Calculated properties

crystal; symmetry; functional; remark; result; expt.
ZrSi3O8; C2; PBE+rVV10L+U; doubtful; hole effective mass (harmonic mean over directions) 3.617 m₀; -
WGeSi; I4mm; GGA-PBE; -; "density of states within about 0.2 eV of the Fermi energy 0.164 states/eV per atom; mean carrier speed at the Fermi energy 4.820 10⁵ m/s"; -
trigonal HfTaN2 (hafnium tantalum nitride); P-3m1; PET-OMat-S (machine-learned potential); -; mean atomic volume 12 Å^3/atom; -
Hf4WN5; I4/mmm; GGA-PBE; -; mean atomic volume 11 Å^3/atom; -
trigonal LaYS3 (lanthanum yttrium sulfide); P3m1; GGA-PBE; -; "elastic modulus C33 63.87 GPa; elastic modulus C44 35.95 GPa; Voigt-Reuss-Hill Poisson ratio ν_VRH 0.401; aggregate compressional wave velocity VP 4.294 km/s; shear sound speed (polycrystalline) 1.749 km/s; θD from the mean sound velocity 201.2 K"; -
rhombohedral Ni3TeO6 (trinickel tellurate); R3; GGA-PBEsol; -; mean atomic volume 10 Å^3/atom; volume = 10.34 Å³/atom (diffraction)
rhombohedral Al2In3P2As3; R3m; GGA-PBEsol; -; E_f -0.3 eV atom⁻¹; -
TaMo; Pm-3m; MS2; -; "density of states within about 0.2 eV of the Fermi energy 0.584 states/eV per atom; mean carrier speed at the Fermi energy 8.038 10⁵ m/s"; -